crystal	symmetry	system	theory	remark	theoretical lowest direct bandgap [eV]	measured
BaSiN2	Cmce	-	PBE	-	2.927	band gap = 4.1 eV (powder, diffuse reflectance)
BiSbSe₃	Cc	(010) face, 11.2 Å slab	HSE06@PBE	-	1.541	-
SrS	-	(001)-oriented film, approx. thickness 12 Å, Mg instead of the outermost Sr	PBE	-	1.877	-
rutile TiO₂	P4₂/mnm	(100) face, 11.5 Å slab	HSE06	-	3.600	bulk TiO2 (rutile, P42/mnm): smallest direct gap = 3.2 eV
SrH2	Fm-3m	(111) surface, 10.2 Å film	PBE	-	2.970	-
Li₃AgCl₃Br	I4mm	(100) face, 7.8 Å slab	PBEsol	-	3.462	-
LaH₂F	P6/mmm	-	HSE06@PBE	-	3.305	-
AlN	Fm-3m	(110) surface, 12.9 Å film	PBE0@PBE	-	3.053	AlN (F-43m): smallest direct gap = 5.93 eV (film, spectroscopic ellipsometry)
rutile ZnF₂	P4₂/mnm	(001) face, 7.8 Å slab	HSE06@PBE	-	6.149	bulk ZnF2 (P42/mnm): band gap = 7.0 eV
ZnTe	-	-	HSE06	-	2.310	band gap = 2.25 eV (cubic, 300 K)
ordered Ga₀.₈Al₀.₂As	Cm	(010) face, 6.1 Å slab	HSE06@PBE	doubtful: the k-points may have missed a band edge, or a crossing of bands	1.360	Ga0.8Al0.2As (alloy, F-43m): band gap = 1.76 eV (film, low temperature, -400 mV bias, photocurrent onset)
ordered Ge₀.₅Si₀.₅O₂	P2₁/c	(001) face, 7.1 Å slab	HSE06@PBE	-	4.858	-